Simulation summary

At the PBEsol level, V4Rh in I4/m (remark: without LO-TO splitting) shows a highest zone-center phonon frequency of 313 cm⁻¹.
As measured, unstrained SiC (3-layer polytype, F-43m) has a highest zone-centre phonon of 795 cm⁻¹ (Raman). According to PET-OMat-S (machine-learned potential), carborundum (SiC) in C2/m, #12 (-2.4% [100] uniaxial strain) (remark: without LO-TO splitting) has a highest zone-center phonon frequency of 987 cm⁻¹.
According to HSE03, PdGaSn in F-43m (remark: without LO-TO splitting) has a highest zone-center phonon frequency of 161 cm⁻¹.
At the GFN1-xTB (tight binding) level, SnGeSi<sub>6</sub> in Pmm2, #25 (shear strain of +3% between the [010] and [001] directions) (remark: without LO-TO splitting) shows a highest zone-center phonon frequency of 461 cm⁻¹.
At the PBEsol level, Nb<sub>6</sub>MoRh in Cmmm, #65 (remark: without LO-TO splitting) shows a highest zone-center phonon frequency of 257 cm⁻¹.
At the SevenNet-l3i5 (machine-learned potential) level, AgIn<sub>3</sub>As<sub>2</sub>Se<sub>2</sub> in P-4m2, #115 (remark: without LO-TO splitting) shows a highest zone-center phonon frequency of 205 cm⁻¹.
At the LDA level, SrZn<sub>5</sub> in P6/mmm, #191 (remark: without LO-TO splitting) shows a highest zone-center phonon frequency of 262 cm⁻¹.
At the LDA level, AuIn<sub>2</sub> in Fm-3m, #225 (-0.5% (110) biaxial strain) (remark: without LO-TO splitting) shows a highest zone-center phonon frequency of 142 cm⁻¹.
According to PBEsol, MgCu<sub>3</sub>B in Amm2, #38 (remark: without LO-TO splitting) has a highest zone-center phonon frequency of 529 cm⁻¹.
According to PBEsol, NiZnAl in Imma, #74 (remark: without LO-TO splitting) has a highest zone-center phonon frequency of 385 cm⁻¹.
According to HSE06+D3(BJ), PtPdTe<sub>3</sub>S in P3m1, #156 (remark: without LO-TO splitting) has a highest zone-center phonon frequency of 275 cm⁻¹.
At the PBEsol level, Ta3P5 in Cmcm (+3% biaxial strain in the (010) plane, other dimensions held) (remark: doubtful: this method may have relaxed the cell to another structure than the given one; without LO-TO splitting) shows a highest zone-center phonon frequency of 431 cm⁻¹.